formula & symmetry & system & theory & calculated band-gap energy [eV] & expt. \\
\hline
Pt$_{3}$TeSe$_{5}$ & Cm, monoclinic & +1.6% biaxial strain in the (010) plane, other dimensions held & optB88-vdW & 0.00 & - \\
Ga$_{2}$AlN$_{3}$ & P3m1, trigonal & +2.4% biaxial strain in the (10-10) plane & LAK & 2.58 & Ga2AlN3 (alloy, P63mc): band gap 4.09 eV (film, photoluminescence peak) \\
ReRu & P3m1, trigonal & - & LDA (VWN) & 0.00 & - \\
ZrS2 & P21/c & +1.5% uniaxial strain along [001] & HSE06@PBE & 1.56 & unstrained ZrS2 (P-3m1): band gap 1.82 eV \\
LaYAl$_{2}$O$_{6}$ & I$\bar{4}$2m, tetragonal & -0.8% uniaxial strain along [100] & PBEsol & 3.56 & - \\
Cu2S & P43212 & - & GW (G₀W₀@PBE) & 1.05 & Cu2S (P21/c): band gap 1.2 eV (indirect) \\
Cd$_{3}$ZnO$_{4}$ & P$\bar{1}$, triclinic & Cm order & PBE0 & 1.69 & Cd3ZnO4 (alloy, Fm-3m): optical gap 2.8 eV \\
BaTiO$_{2}$S & Pm, monoclinic & -2.4% uniaxial strain along [010], other dimensions held & HSE06 & 2.79 & - \\
Ti3W3Ir2 & Pmm2 & - & LDA & 0.00 & - \\
LaLuO$_{3}$ & P$\bar{3}$m1, trigonal & - & PBEsol & 3.05 & LaLuO3 (perovskite, Pnma): optical gap 5.6 eV \\
rutile ZnF2 & P42/mnm & - & HSE06@PBE & 6.06 & band gap 7.0 eV \\
In$_{2}$Cu & Fm$\bar{3}$m, cubic & at 20 GPa, started as I4/mmm & PBEsol & 0.00 & - \\
AlSb & F-43m & +3% biaxial strain in the (110) plane & HSE06@PBE & 1.29 & unstrained AlSb (zincblende, F-43m): band gap 1.6 eV (0 K) \\
ZrGeO4 & Cmmm & - & GW (G₀W₀@PBEsol) & 3.03 & - \\
HfGeO4 & P-4m2 & - & GW (G₀W₀@PBE) & 1.85 & - \\
Na$_{2}$TaNbO$_{6}$ & Pmm2, orthorhombic & - & HSE06@PBE & 3.87 & - \\